DFT results

Experimentally, unstrained FNa (Fm-3m) has a band gap of 11.5 eV. At the HSE06@PBE level, rocksalt FNa (ε$_{biax}$ = +2% in the (001) plane, all other strains zero) shows a calculated VBM–CBM gap of 8.49 eV.
At the WC level, orthorhombic C$_{2}$N$_{2}$Nb$_{3}$Ta (Pmm2) (+1.5% (001) biaxial strain) shows a D(E) averaged from about 0.2 eV below to about 0.2 eV above E$_{F}$ of 0.570 states/eV per atom.
As measured, SrTiO3 (cubic perovskite, Pm-3m) at ambient pressure has a smallest direct gap of 3.77 eV (single crystal, 300 K, spectroscopic ellipsometry). At the DFT (LDA) level, cubic SrTiO3 (Pm-3m) (at 10 GPa) shows a calculated lowest direct band-gap energy E$_{dir}$ of 2.213 eV.
According to EAM (force field), tetragonal FeNi$_{2}$ (I4/mmm) (in the PtNi$_{2}$ lattice) (remark: without LO-TO splitting) has an ω$_{max}$(Γ) of 229 cm^-1.